Calculated properties

When Ga2AsP (alloy, F-43m) is measured, the band gap is 2.0 eV (300 K). an optimally tuned hybrid with spin-orbit coupling gives CuPt-ordered Ga2AsP a calculated band gap of 1.8 eV.
hybrid DFT (HSE06) gives mullite-type Al4Bi2O9 a calculated band gap of 4.1 eV.
hybrid DFT (HSE06) predicts that triclinic AgGa3N20O56 (P1) has a calculated band gap of 1.6 eV.
hybrid DFT (HSE06) gives monoclinic WBi3O7 (C2) a calculated band gap of 1.2 eV.